Compound & Space group & Case & experimental value & Theory & Remark & Result \\
\hline
Mo$_6$PbSn & Pm$\bar{3}$, no. 200 & same cell size and shape as Nb$_6$PbSn & - & DFT (PBE) & - & DOS near E$_F$ (about ±0.2 eV) 0.699 states/eV per atom \\
WPBr & P$\bar{6}$m2, no. 187 & - & - & rev-vdW-DF2 & - & cell length a 3.192 Å; cell parameter along the c axis 12.52 Å; theoretical density 8.861 g/cm3; mean nearest-neighbour (NN) spacing 2.559 Å \\
MgCd$_2$STe$_2$ & Imm2, no. 44 & (100)-plane biaxial strain: +1% & - & TASK & - & theoretical E$_g$ (direct) 2.086 eV \\
cassiterite (tin(IV) oxide) & - & (001)-plane biaxial strain: +1% & - & MACE-MPA-0 (machine-learned potential) & - & lowest zone-centre optic mode frequency (negative when imaginary) 120.7 1/cm \\
MoHfS$_4$ & - & atomically thin sheet, same cell size and shape as MoReS$_4$ & - & DFT (PBE) & - & mean nearest-neighbour (NN) spacing 2.427 Å; thickness between the outermost atoms 3.358 Å; average distance from the Hf site to its 6 nearest neighbors 2.497 Å \\
Ti3Nb2N5 & R-3m & at 3 GPa & - & PET-OMat-S (machine-learned potential) & - & volume 10.1 Å³ per atom \\
Nb$_6$AlAs & Pm$\bar{3}$, no. 200 & - & - & DFT (PBE) & - & DOS near E$_F$ (about ±0.2 eV) 1.191 states/eV per atom \\
NaLiV$_2$Se$_4$ & P2/m, no. 10 & +1.5% [001] uniaxial strain & - & MACE-MPA-0 (machine-learned potential) & - & E$_{strained}$ − E$_{unstrained}$ 0.747 meV atom⁻¹; axial stress under uniaxial loading (tensile positive) 0.811 GPa \\
Hf$_3$Si$_3$N$_8$ & Imm2, no. 44 & - & - & DFT-LDA & - & E$_f$ -1.44 eV/atom \\
MoSTe & R3m, no. 160 & - & - & optB88-vdW & - & theoretical VBM–CBM gap 0.48 eV \\
MnCo$_7$ & Cmm2, no. 35 & - & - & DFT (PBE) & - & magnetic moment 1.77 μ_B/atom \\
MgZnPI & P3m1 & at 4 GPa & - & PET-OMAD-S (machine-learned potential) & - & volume 24.8 Å³ per atom \\
pyrargyrite (silver orthothioantimonite) & R3c, no. 161 & P = 0.5 GPa & - & DFT (PBEsol) & - & theoretical E$_g$ (direct) 1.330 eV \\
defect chalcopyrite CdGa2Se4 & I-4 & +2% biaxial strain in the (110) plane & - & SevenNet-l3i5+D3(BJ) (machine-learned potential) & - & E$_{strained}$ − E$_{unstrained}$ 4.318 meV atom⁻¹; mean in-plane normal stress in the tension-positive convention 1.344 GPa \\
barium monosilicide & Cmcm, no. 63 & - & volume 30.97 Å³/atom (diffraction) & DFT (PBEsol) & - & volume 30.5 Å³ per atom \\
ScSbSeTe$_2$ & - & atomically thin sheet, +1.2% equibiaxial in-plane strain & - & revTPSS & doubtful & E$_{vac}$ − E$_{VBM}$ 5.83 eV \\
CdPb$_5$O$_6$ & - & atomically thin sheet, uniaxial strain of +1% in the sheet plane, transverse to the shortest primitive vector, no Poisson relaxation & - & PET-MAD-S 1.6 (machine-learned potential) & - & E$_{strained}$ − E$_{unstrained}$ 0.373 meV atom⁻¹; in-plane uniaxial stress (+ tensile, − compressive) 0.294 N/m \\
Ni$_3$Cu$_5$ & P2/m, no. 10 & - & - & DFT-LDA & doubtful & DOS near E$_F$ (about ±0.2 eV) 0.848 states/eV per atom \\
α-Sn & Fd-3m & -1.5% uniaxial strain along [111] & - & DFT (r2SCAN) & - & DOS near E$_F$ (about ±0.2 eV) 0.026 states/eV per atom \\
Fe2CoNi & I4/mmm & - & - & DFT (PBEsol) & - & volume 10.8 Å³ per atom \\
GeBi$_2$Te$_4$ & - & atomically thin sheet, +0.8% equibiaxial in-plane strain & - & DFT (PBEsol) & doubtful & E$_{vac}$ − E$_{CBM}$ 4.96 eV \\
B2 TaRu & - & - & - & DFT (PBEsol) & - & DOS near E$_F$ (about ±0.2 eV) 1.489 states/eV per atom \\
HgZn$_3$Se$_2$Te$_2$ & P3m1, no. 156 & - & - & DFT (PBE) & - & cell length a 4.282 Å; cell parameter along the c axis 14.22 Å; theoretical density 5.959 g/cm3; mean nearest-neighbour (NN) spacing 2.594 Å; smallest first-neighbour distance of tellurium 2.646 Å; longest Te bond length in the first coordination shell 2.803 Å \\
TiNiSi-type MnCoSi & - & - & - & DFT (PBE) & - & E$_f$ -0.44 eV/atom \\
ordered W$_{0.5}$Mo$_{0.5}$Se$_2$ & - & atomically thin sheet, +0.75% in-plane uniaxial strain perpendicular to the shortest lattice vector & - & HSE06@PBE & - & E$_{vac}$ − E$_{VBM}$ 5.35 eV \\
Ag3Pt & Pm-3m & - & - & DFT (PBEsol) & - & volume 16.1 Å³ per atom \\
TaNb$_2$CN$_2$ & Imm2, no. 44 & +2% (010) biaxial strain, out-of-plane dimension fixed & - & DFT (PBE) & - & DOS near E$_F$ (about ±0.2 eV) 0.295 states/eV per atom; E$_{strained}$ − E$_{unstrained}$ 17.35 meV atom⁻¹; mean in-plane normal stress in the tension-positive convention 11.99 GPa \\
Na11Ag3Mn2O9 & P3 & - & - & PBE+U & - & volume 15.0 Å³ per atom \\
ordered NbTe$_{1.5}$Se$_{0.5}$ & - & atomically thin sheet, same cell size and shape as Hf$_2$Te$_3$Se & - & DFT-LDA & doubtful & work function Φ 5.11 eV \\
As$_2$FeAlO$_6$ & R3m, no. 160 & - & - & DFT (PBE) & - & largest atomic spin magnetic moment 4.143 Bohr magnetons \\
Ga$_2$Al$_2$PSb$_3$ & Pm, no. 6 & (001)-plane biaxial strain: +2.25% & - & DFT-LDA & doubtful: the gap is so narrow that the bands may be crossed or inverted & theoretical VBM–CBM gap 0.06 eV \\
Mn$_3$SnN & R$\bar{3}$m, no. 166 & +1.5% (0001) biaxial strain, out-of-plane dimension fixed & unstrained Mn3SnN (perovskite, Pm-3m): saturation moment per atom 0.396 μB (ferromagnetic, per Mn atom) & DFT (PBE) & - & magnetic moment 0.00 μ_B/atom \\